[PET-OMAD-S (machine-learned potential)] ordered Zn₀.₈₇₅Mg₀.₁₂₅Se₀.₈₇₅Te₀.₁₂₅ [P3m1]: VRH shear modulus G = 23.50 GPa, modulus of elasticity (Hill average) = 61.97 GPa, elastic tensor component C11 = 89.45 GPa, elastic tensor component C12 = 43.33 GPa, elastic tensor component C13 = 34.42 GPa, elastic tensor component C33 = 110.0 GPa
[r2SCAN+D3(BJ)] NbGe₂ [Pnma]: ΔH_f = -0.28 eV atom⁻¹ [lab value: NbGe2 (P6222): formation enthalpy -20.8 kcal/mol (298 K)]
[LDA] C₁₇H₁₅NS₄ [P1] (remark: doubtful: it includes the strain energy of another functional's geometry): ΔH_f = 0.06 eV atom⁻¹
[HSE06] Si₇C₅Ge₂ [R3m], under an applied pressure of 4 GPa: density of states N(E) averaged over approximately E_F ± 0.4 eV = 0.145 states/eV per atom
[PBEsol] CdAg4As2 [R-3m]: length of lattice vector a = 4.639 Å, cell parameter along the c axis = 20.30 Å, crystallographic density D_x = 9.135 g/cm^3, mean NN distance = 2.714 Å
[TPSS] ordered AlAs₀.₂₅Sb₀.₇₅ [Cm], constrained to the Al₄PSb₃ lattice: calculated lowest direct bandgap = 0.688 eV
[MS2] Y₂CuAgSe₄ [Pm] (remark: doubtful: it includes the strain energy of another functional's geometry): ΔH_f = -1.26 eV atom⁻¹
[PET-OMAD-S (machine-learned potential)] ordered ScSe₀.₂S₀.₈ [Immm], uniaxially strained by -0.5% along [100]: volume per atom = 17.5 Å3/atom
[r2SCAN] Mo₅Al₂C₂N [R3̄m], under an applied pressure of 10 GPa: calculated VBM–CBM gap = 0.00 eV
[B1WC] BaGe₂Te₃ [P3̄m1]: calculated VBM–CBM gap = 1.54 eV
[HSE06] MoNbSeTe₃ [P3m1] (remark: doubtful: it includes the strain energy of another functional's geometry): ΔH_f = -0.53 eV atom⁻¹
[PBEsol] MoAl8 [I4/mmm]: softest optical mode frequency at q = 0 (negative if unstable) = 106.4 cm^-1
[HSE06] Ti2SnZrS8 [P3m1]: electron band mass = 0.80 mₑ
[PET-OMAD-S+D3(BJ) (machine-learned potential)] LaInHgS₃ [Cmcm], uniaxially strained by -0.5% along [100]: volume per atom = 25.3 Å3/atom
[rVV10] XeC2O4F2 [C2/m], -1.5% biaxial strain in the (100) plane: softest optical mode frequency at q = 0 (negative if unstable) = 55.53 cm^-1
[HSE06] Cu3IrAl8 [Pm-3m]: ΔH_f = -0.32 eV atom⁻¹
[r2SCAN] MAX-phase Ti₂AlN, biaxial ε_∥ = +0.75%, (112̄0) plane: density of states N(E) averaged over approximately E_F ± 0.2 eV = 0.459 states/eV per atom, strain energy = 1.647 meV atom⁻¹, ⟨σ_∥⟩ (tension positive) = 2.758 GPa
[PBEsol] ordered CdS₀.₄Se₀.₂Te₀.₄ [I4mm]: volume per atom = 24.8 Å3/atom
[r2SCAN] Ag₄SiCS₆ [Pm]: m_h* (harmonic average over directions) = 0.598 mₑ, median of the optical transition energies = 4.981 eV
[r2SCAN] Mo₅Ge₃ [I4/mcm], uniaxially strained by -2.25% along [110]: length of lattice vector a = 9.775 Å, cell parameter along the c axis = 4.989 Å, crystallographic density D_x = 9.727 g/cm^3, mean NN distance = 2.544 Å, distance from germanium to the closest atom in its first coordination shell = 2.494 Å, maximum first-shell bond length around germanium = 2.841 Å [lab value: unstrained Mo5Ge3 (W5Si3 type, I4/mcm): a = 9.837, c = 4.973 Å]
[PBEsol+D3(BJ)] I [I4/mmm], at 6 GPa: volume per atom = 29.2 Å3/atom [lab value: I (Cmce) at ambient pressure: volume 42.63 Å³/atom (diffraction)]
[mBJ] wurtzite HgTe [P6₃mc]: calculated VBM–CBM gap = 0.00 eV [lab value: HgTe (phase not stated): band gap 0.0 eV (zero-gap material)]
[r2SCAN+D3(BJ)-ATM] K₂Tl₃ [I4/mmm] (remark: doubtful): density of states N(E) averaged over approximately E_F ± 0.2 eV = 0.180 states/eV per atom
[r2SCAN+D3(BJ)] C₁₂H₄Cl₄S₄ [P2₁/c], under an applied pressure of 3 GPa: length of lattice vector a = 3.774 Å, cell parameter along the b axis = 13.51 Å, cell parameter along the c axis = 11.99 Å, crystallographic density D_x = 2.276 g/cm^3, mean NN distance = 1.404 Å, distance from carbon to the closest atom in its first coordination shell = 1.078 Å [lab value: C12H4Cl4S4 (P21/c): a = 4.289, b = 13.968, c = 11.991 Å (single crystal, 123.1 K, single-crystal X-ray diffraction, on the paper's own axes)]